r²SCAN+rVV10 gives rhombohedral NiF2 (nickel(II) fluoride) in R-3m a volume of 11.1 Å³/atom. As measured, NiF2 (P42/mnm) has a volume of 11.12 Å³/atom (diffraction). PBE predicts that CsTl4Cl5 in Cmmm has a formation energy of -1.20 eV/atom. r2SCAN predicts that spinel zinc cobaltite has a density of 6.27 g/cm³, an energy above competing phases of -73 meV/atom and a cohesive energy of 4.68 eV/atom. r2SCAN predicts that tetragonal Co2BeGe2 in I4/mmm has a net magnetic moment of 0.00 μB/atom.